DFT results

- orthorhombic Sm-Co-Ga compound Sm3CoGa2 (Pnma, no. 62): PBEsol+DMFT at 600 K with a fixed double counting (remark: 4f levels left out) magnetic-ion character at the poorer band edge in DMFT, set to 0 if gapless or if a wide band determines the gap 0.00 %
- rhombohedral rubidium barium oxide (Rb2Ba2O3) (R-3m, no. 166): hybrid DFT (HSE06) calculated band gap E_g 1.63 eV
- cubic Mg-Ag-Bi compound MgAgBi (F-43m, no. 216), (100) surface plane: r2SCAN+rVV10 work function 4.13 eV
- cubic lithium magnesium iodide (Li6MgI8) (Fm-3m, no. 225), (100) surface plane: DFT (r2SCAN) surface formation energy 0.13 J/m^2
- tetragonal ordered Sn0.25Ge0.5Si0.25 (I-42d, no. 122): DFT (r2SCAN) bulk modulus B 68 GPa
- fresnoite-type K2V3O8: DFT (r2SCAN) calculated smallest direct gap 1.21 eV; vs expt.: optical gap 0.5 eV (in the basal plane, ab-plane reflectance with Kramers-Kronig analysis)
- monoclinic rubidium magnesium sulfide (Rb2Mg2S3) (C2/m, no. 12): DFT (r2SCAN) density ρ 2.70 g/cm³, energy relative to competing phases 13 meV per atom, atomisation energy per atom 3.52 eV per atom
- hexagonal hafnium selenide (Hf3Se4) (P6_3/m, no. 176), (11-20) surface plane: DFT (r2SCAN) surface formation energy 0.75 J/m^2
- FeCoSi (Pnma): DFT (r2SCAN) formation energy -0.26 eV per atom
- CuAl8 (I4/mmm): DFT (r2SCAN) density ρ 3.36 g/cm³, energy relative to competing phases 35 meV per atom, atomisation energy per atom 3.66 eV per atom, Fermi-level density of states 0.38 per eV per atom
- monoclinic nickel cobalt sulfide (NiCo2S4) (C2/m, no. 12): DFT (r2SCAN) bulk modulus B 94 GPa
- wurtz-stannite Cu2CdSiS4: AMSET (on r2SCAN's bands) electron mobility in the cell 213.1 cm²/Vs, μ_h in the photovoltaic cell 21.3 cm²/Vs